DFT results

Within r²SCAN, HgO12V7 (C2/m) is found to have a max. atomic spin moment ms of 1.910 μ_B.

Within GGA-PBEsol, CN4Ti4V (Immm) (biaxial ε∥ = +0.8%, (001) plane) is found to have a volume per atom of 9.3 A^3/atom.

Within r²SCAN, Au5Ca (F-43m) (biaxial ε∥ = -3%, (111) plane) is found to have a calculated E_gap of 0.00 eV. As measured, unstrained Au5Ca (AuBe5 type, F-43m) has a band gap of 0 eV (a metal, no gap).

Al3Ga4N7 (R3m) was studied in rSCAN, where its calculated direct gap Eg,dir equals 2.948 eV.

S3Se3Sn2V (P3m1) was studied in GGA-PBEsol, where its density of states within about 0.2 eV of the Fermi energy equals 0.249 states/eV per atom, its spin polarisation in the vicinity of the Fermi level equals 70.40 % and its max. atomic spin moment ms equals 1.215 μ_B.

S3SeZr2 (P3m1) was studied in r²SCAN (remark: doubtful: it includes the strain energy of another functional's geometry), where its E_form equals -1.75 eV/atom.

Within GGA-PBEsol, Li2CuIn (Fm-3m) is found to have an incompressibility of 46 GPa.

A sheet of Cd2IP was studied in rSCAN, where its VBM depth below vacuum equals 4.49 eV.

ScCuS2 (P3m1) (-2.4% uniaxial strain along [0001]) was studied in MACE-MPA-0 (machine-learned potential), where its volume per atom equals 18.2 A^3/atom. Measurements on unstrained ScCuS2 (P3m1) find a volume of 18.40 Å³/atom (diffraction).

Within TPSS, Ga2N5Sc3 (I4/mmm) is found to have a calculated E_gap of 0.45 eV.

Within GGA-PBE, O6SeW (Pmma) (fixed WMoO6 cell) is found to have a mean nearest-neighbor separation of 1.805 Å and an average distance from the Se site to its 5 nearest neighbors of 1.854 Å.

Within GGA-PBEsol, NbO6Sr2Ti (Fm-3m) (uniaxial [110] strain of +0.5%) is found to have a calculated E_gap of 0.00 eV.